Formula	Space group	Functional	Atomic volume [Å^3/atom]	experiment
tetragonal ZrIn	#123	r2SCAN	22	-
triclinic CsRe3O6F10	#2	r2SCAN	17	-
hexagonal Ba3Sr3Sb2N2	#194	r2SCAN	31	-
monoclinic Sr2MnWO6	#14	r2SCAN+U	13	volume 12.92 Å³/atom (diffraction)
BaLaPd2As2	P-3m1	r2SCAN	24	-
orthorhombic Sr3LaMnCrO8	#38	r2SCAN+U	13	-
alpha-ThNi2P2	-	r2SCAN	16	-
tetragonal Ca2LaZn	#139	r2SCAN+rVV10	33	-
tetragonal Zr6Sn2O	#128	PBEsol	19	-
orthorhombic Ta2NbC3	#71	r2SCAN	11	-
monoclinic Ho5S7	#12	r2SCAN	22	-
Ti4In2CO	P-3m1	r2SCAN	15	-